| crystal | space group | system | measured | method | result |
|---|---|---|---|---|---|
| TaPt4S10 | C2/m | -1% (100) biaxial strain | - | GFN1-xTB (tight binding) | calculated Eg 0.00 eV |
| Sb4S3Te3 | C2/m | -2% biaxial strain in the (001) plane | - | r2SCAN+D3(BJ) | atomic volume 28.4 Å³ per atom |
| defect chalcopyrite mercury selenogallate | - | +1% (001) biaxial strain | unstrained HgGa2Se4 (I-4): band gap = 1.8 eV (powder, 295 K, diffuse reflectance) | PBE0@PBE | calculated Eg 2.42 eV |
| InSbSeTe2 | - | 2D sheet | - | DFT (PBEsol) | mean nearest-neighbor separation 2.877 Å; geometric thickness (center to center of the outermost atoms) 6.972 Å; length of lattice vector a 4.128 Å; ⟨d⟩ from the In site to its 6 NNs 2.896 Å |
| rock-salt lithium bromide | Fm-3m | at 3 GPa | LiBr (Fm-3m) at ambient pressure: band gap = 7.9 eV | r2SCAN meta-GGA | calculated min. direct gap 6.472 eV |
| RhPtCu2 | P4/mmm | - | - | DFT (PBE) | N(E) within ~0.2 eV of EF 1.534 states/eV per atom; Fermi-surface average of vF 2.442 10⁵ m/s; spin polarization around the Fermi energy -12.42 %; largest atomic spin magnetic moment 0.295 Bohr magnetons |
| RhPd | P4/mmm | on the lattice of CoPd | - | DFT (PBE) | N(E) within ~0.2 eV of EF 1.487 states/eV per atom; Fermi-surface average of vF 4.056 10⁵ m/s |
| VHf3N4 | R-3m | at 1.5 GPa | - | r2SCAN meta-GGA | N(E) within ~0.2 eV of EF 0.432 states/eV per atom |
| HfMo2ReS8 | P3m1 | uniaxial strain ∥ [0001]: -4.5%, transverse dimensions constant | - | PBE+D3(BJ) | N(E) within ~0.4 eV of EF 0.275 states/eV per atom; spin polarization around the Fermi energy 13.48 %; largest atomic spin magnetic moment 0.394 Bohr magnetons; strain energy 10.83 meV per atom; uniaxial stress (+ tensile, − compressive) -4.441 GPa |
| NbV6Fe6C8 | P6/m | - | - | DFT (PBE) | largest atomic spin magnetic moment 0.170 Bohr magnetons |
| CoNiSn | P3m1 | - | - | rSCAN | calculated Eg 0.00 eV |
| HgZn2SeTe2 | P3m1 | -3.6% biaxial strain in the (0001) plane, other dimensions held | - | PBE+D3 | strain energy 27.16 meV per atom; average in-plane stress (tensile positive) -4.556 GPa |